First-principles data

Within RPBE, 3C-SiC [F-43m] is found to have a theoretical energy band gap of 1.4 eV. In experiments on SiC (F-43m), the band gap is 2.36 eV (3C, 300 K).
Within GGA-PBEsol, NaLiClBr [R3m, No. 160] (+3% biaxial strain in the (0001) plane) is found to have a strain-induced change in total energy of 4.975 meV per atom and an avg. in-plane stress (+ = tension) of 1.362 GPa.
Ni8PdFe2Mn [P4mm, No. 99] was studied in GGA-PBEsol, where its N(E) within ~0.4 eV of EF equals 0.844 states/eV per atom, its degree of spin polarisation around EF equals -43.04 % and its largest atomic spin magnetic moment equals 3.251 μ_B.
Nb2Ti5N7 [C2/m, No. 12] (C2/m order with 48% unlike pairs) was studied in GGA-PBE, where its formation enthalpy equals -1.5 eV per atom.
Within PBE+D3(BJ), niobium(IV) selenide (NbSe2) [P6_3/mmc, No. 194] (at 2 GPa) is found to have a unit cell dimension a of 3.396 angstrom, a unit-cell edge length c of 11.94 angstrom, a crystallographic density Dx of 6.984 g cm⁻³, a mean nearest-neighbour distance of 2.583 angstrom, a shortest Se nearest-neighbour distance of 2.583 angstrom and a distance from selenium to the furthest atom in its first coordination sphere of 2.583 angstrom. Experiment gives NbSe2 (P63/mmc) at ambient pressure a = 3.44 Å. Experiment gives NbSe2 (hexagonal, P63/mmc) at ambient pressure a density of 6.3 g/cm³ (298 K).
Within PW91, AlYPAs [Pmm2, No. 25] is found to have a hole conductivity effective mass (directional harmonic mean) of 0.825 m₀.
Within GGA-PBE, anti-Ruddlesden-Popper Ca4Sb2O [I4/mmm] is found to have a crystallographic density Dx of 3.836 g cm⁻³, a mean nearest-neighbour distance of 2.697 angstrom, a unit cell dimension a of 4.711 angstrom, a unit-cell edge length c of 16.38 angstrom and a mean distance d_avg of the 9 nearest atoms from the Sb site of 3.306 angstrom. In experiments on it, a = 4.677 Å.
ZnCd2MgS4 [Cm, No. 8] was studied in TPSS (remark: doubtful: it includes the strain energy of another functional's geometry), where its formation enthalpy equals -0.9 eV per atom.
Within GGA-PBE, Ir3Ti3GeSi2 [P-6, No. 174] is found to have a crystallographic density Dx of 10.51 g cm⁻³, a mean nearest-neighbour distance of 2.507 angstrom, a unit cell dimension a of 6.388 angstrom, a unit-cell edge length c of 3.797 angstrom and a mean distance d_avg of the 12 nearest atoms from the Ir site of 2.757 angstrom.
Within PET-OMAD-S (machine-learned potential), Cd3Zn2S3Se2 [R3m] (-1.5% uniaxial strain along [1-100]) is found to have a strain-induced change in total energy of 0.965 meV per atom and a uniaxial stress (tension positive) of -0.853 GPa.
CoMnB2 [P2_1/m, No. 11] was studied in GGA-PBE, where its formation enthalpy equals -0.4 eV per atom.
Within LDA, elemental iron (Fe) [Fm-3m, No. 225] (remark: doubtful) is found to have a N(E) within ~0.2 eV of EF of 1.543 states/eV per atom, an average electron speed at the Fermi level of 3.929 10⁵ m/s, a Voigt–Reuss–Hill shear modulus of 204.1 GPa, a Hill Young's modulus EH of 511.2 GPa, an elastic constant C11 of 509.6 GPa and an elastic constant C12 of 260.5 GPa. In experiments on Fe (Im-3m), the Young's modulus is 197 GPa (refined iron). In experiments on Fe (α bcc, Im-3m), the shear modulus is 82 GPa.
Within r²SCAN, In7AlN8 [Pm] is found to have a shortest In nearest-neighbour distance of 2.130 angstrom and a distance from indium to the furthest atom in its first coordination sphere of 2.256 angstrom.
Within GW (G0W0 from PBE), InRhLi2O4 [P-3m1, No. 164] is found to have a theoretical smallest direct gap of 1.229 eV.
Y6ScInN8 [C2/m] (+1.2% uniaxial strain along [001]) was studied in GGA-PBEsol, where its theoretical energy band gap equals 0.4 eV.
Within GGA-PBE, Ti5PbBa4O15 [P4/mmm, No. 123] (+2.25% biaxial strain in the (001) plane, other dimensions held) is found to have a mean nearest-neighbour distance of 2.192 angstrom, a shortest Ba nearest-neighbour distance of 2.874 angstrom and a distance from barium to the furthest atom in its first coordination sphere of 2.900 angstrom.
tantalum(III) nitride (TaN) [I4_1md, No. 109] (+2% biaxial strain in the (001) plane) was studied in r²SCAN, where its out-of-plane strain ε⊥ for the (001) orientation equals -0.871 %.
Within LDA, MnTiBa2O6 [P4/mmm, No. 123] (remark: not the ground state) is found to have a V/N of 12 Å³ per atom.
Within SCAN, AlMo4Se8 [R3m, No. 160] is found to have a magnetic moment of 0.1 Bohr magnetons per atom.
Within GW (G0W0 from PBE), Al3GaO6 [R3] (at 12 GPa) is found to have a theoretical smallest direct gap of 8.024 eV. In experiments on Al3GaO6 (alloy, R-3c), the band gap is 7.88 eV (film, XPS energy-loss onset).
Within GGA-PBEsol, Bi2LiKO6 [R32, No. 155] (remark: doubtful: the gap is so narrow that the bands may be inverted) is found to have an electron band mass of 1.05 m₀.
Within GW (G0W0 from PBEsol), wurtzite aluminium antimonide is found to have a theoretical smallest direct gap of 1.500 eV. Measurements on AlSb (phase not stated) find a smallest direct gap of 2.3 eV (0 K, at zone centre).
An ultrathin sheet of hafnium(IV) sulfide (HfS2) (+0.75% uniaxial strain in its plane, at right angles to a shortest lattice vector) was studied in GGA-PBE, where its VBM depth below vacuum equals 6.5 eV.
Th2AsN2 [I4/mmm, No. 139] (at 2 GPa) was studied in r²SCAN, where its unit cell dimension a equals 3.973 angstrom, its unit-cell edge length c equals 13.01 angstrom, its crystallographic density Dx equals 9.168 g cm⁻³, its mean nearest-neighbour distance equals 2.550 angstrom and its mean distance d_avg of the 20 nearest atoms from the As site equals 3.713 angstrom.